Calculated properties

| formula | symmetry | case | lab value | functional | remark | calculated band gap [eV] |
|---|---|---|---|---|---|---|
| InSbSe3 | R3m, rhombohedral | ultrathin sheet, 1 layer | bulk InSbSe3 (α, orthorhombic): band gap = 1.1 eV | MS2 | - | 0.88 |
| YScN2 | C2/m, monoclinic | - | - | PW91 | doubtful: so small a gap may close between the k-points | 0.06 |
| ordered In0.5Al0.25Ga0.25N | Pm, monoclinic | - | - | HSE06@PBE | - | 2.15 |
| Zn6As2PBr3 | P1, triclinic | - | - | DFT-r2SCAN | - | 0.66 |
| Al3P2As | - | thin (100)-oriented layer, about 8 Å thick ({110} on the underlying cubic axes), with N for the outermost As | - | optB86b-vdW | - | 1.33 |
| SrZnPF | P4/nmm, tetragonal | (100)-oriented surface, 4.0 Å film | - | PBE0@PBE | - | 2.81 |
| ordered Sn0.5Si0.5O2 | P-42_1m, tetragonal | (100)-oriented surface, 9.1 Å film | - | HSE06+D3(BJ)-ATM | - | 3.61 |
| GeSb2S2Te2 | R3m, rhombohedral | ultrathin sheet, 1 layer | - | DFT-HSE06 | - | 0.76 |
| ordered WS0.5SeTe0.5 | Cm, monoclinic | ultrathin sheet, 2 layers | - | DFT (LDA) | - | 0.75 |
| ordered Hf0.5Ti0.5Ge0.5Si0.5O4 | I-4m2, tetragonal | - | - | rSCAN | - | 1.58 |
| CuAu-ordered GaAs0.5P0.5 | P-4m2, tetragonal | - | GaAs0.5P0.5 (alloy, F-43m): band gap = 2.0 eV (300 K) | TASK | - | 2.01 |
| Li2Sr6SbAsO12 | R-3, rhombohedral | - | - | PBEsol+D3 | - | 2.99 |
| LiAl3 | I4/mmm, tetragonal | (100)-oriented surface, 12.1 Å film | - | DFT-r2SCAN | - | 0.00 |
| VMoNi4 | C2/m, monoclinic | - | - | PBE+D2 | - | 0.00 |
| KB3H3 | Fm-3m, cubic | - | - | SCAN | - | 5.27 |
| Hf4CN3 | R-3m | (11-20) surface, 8.0 Å film | - | revPBE | - | 0.00 |
| Li2Mg | Cmcm, orthorhombic | - | - | PBE+D3(BJ) | - | 0.00 |
| Hf2ZrSe6 | C2/m, monoclinic | ultrathin sheet, 2 layers | - | PBE0@PBE | - | 1.81 |
| Ti5VN6 | C2/m, monoclinic | - | - | r2SCAN+rVV10 | - | 0.00 |
| ordered Hf0.5Zr0.5STe0.5Se0.5 | - | ultrathin sheet | - | DFT-r2SCAN | - | 0.32 |
| ordered In0.6Ga0.4P0.6As0.4 | Imm2, orthorhombic | (100)-oriented surface, 8.3 Å film | - | DFT-PBE | - | 1.04 |
| ordered Ga0.5Al0.5As | Pmc2_1, orthorhombic | - | - | PBE0@PBE | - | 2.41 |
| CuGaI4 | C2/m | sheet, 1 layer | - | DFT-r2SCAN | - | 0.00 |
| YIn2N3 | Immm, orthorhombic | (001)-oriented surface, 10.0 Å film | - | DFT-PBEsol | - | 0.00 |
| MgVAsO6 | Cm | - | - | SCAN | - | 2.51 |
| CdSn2O3 | Cm | - | - | HSE06@PBE | - | 1.56 |
| ordered In0.5Al0.5P0.5As0.5 | P3m1, trigonal | - | - | DFT-HSE06 | - | 2.09 |
| NiPt | C2/m, monoclinic | (100)-oriented surface, 17.4 Å film | bulk Pt0.5Ni0.5 (alloy, disordered fcc, Fm-3m): band gap = 0 eV (a metal, no gap) | DFT-PBE | - | 0.00 |
| HfTiGe2Si2 | F222 | - | - | WC | - | 0.00 |
| ordered Hf0.75Zr0.25Se1.75Te0.25 | Cm, monoclinic | ultrathin sheet, 1 layer | - | PBE+D3(BJ) | - | 0.00 |
| FeCoPd | I4mm, tetragonal | - | - | DFT-PBE | - | 0.00 |
| CdS | P6_3/mmc, hexagonal | (11-20)-oriented surface, 11.5 Å film | bulk CdS (wurtzite, P63mc): band gap = 2.42 eV (at Γ) | vdW-DF-cx | - | 1.33 |